matlockite-type BaFBr (P4/nmm, tetragonal) by DFT-PBE (remark: without LO-TO splitting) → highest zone-center phonon 250 cm⁻¹
LiZnP (F-43m) by DFT-PBEsol (remark: without LO-TO splitting) → highest zone-center phonon 378 cm⁻¹; vs measured: highest zone-centre phonon 363 cm⁻¹ (Raman scattering)
α-lithium metaaluminate, +1% uniaxial strain parallel to [0001] by PBEsol+D3(BJ) (remark: without LO-TO splitting) → highest zone-center phonon 729 cm⁻¹
ordered Sn₀.₂₅Si₀.₂₅Ge₀.₅ (I4̄2d, tetragonal), (001) plane strained biaxially by -1% by PET-MAD-S 1.6 (machine-learned potential) (remark: without LO-TO splitting) → highest zone-center phonon 389 cm⁻¹
LaLu₂TiO₆ (P3m1, trigonal) by MACE-MPA-0 (machine-learned potential) (remark: without LO-TO splitting) → highest zone-center phonon 535 cm⁻¹
RbPb2PBr2 (P-6m2), -2% biaxial strain in the (0001) plane by DFT-PBE (remark: without LO-TO splitting) → highest zone-center phonon 215 cm⁻¹
rock-salt scandium monobismuthide (Fm3̄m, cubic) by r2SCAN+rVV10 (remark: without LO-TO splitting) → highest zone-center phonon 194 cm⁻¹
SnGeSi₄ (P3m1, trigonal), -1.5% uniaxial strain parallel to [11̄00] by MACE-MPA-0 (machine-learned potential) (remark: without LO-TO splitting) → highest zone-center phonon 401 cm⁻¹
Mg₂PbSi (P6₃/mmc, hexagonal) by revPBE (remark: without LO-TO splitting) → highest zone-center phonon 219 cm⁻¹
GeC, sheet, +0.8% uniaxial strain along a shortest lattice vector by PET-MAD-S 1.6 (machine-learned potential) (remark: without LO-TO splitting) → highest zone-center phonon 838 cm⁻¹
PbHfN2 (P3m1) by PET-MAD-S 1.6+D3(BJ) (machine-learned potential) (remark: without LO-TO splitting) → highest zone-center phonon 721 cm⁻¹
rock-salt scandium mononitride, +3% biaxial strain parallel to (111), zero out-of-plane strain by PET-MAD-S 1.6 (machine-learned potential) (remark: without LO-TO splitting) → highest zone-center phonon 306 cm⁻¹; vs measured: ScN (Fm-3m): highest zone-centre phonon 340.7 cm⁻¹ (film, spectroscopic ellipsometry)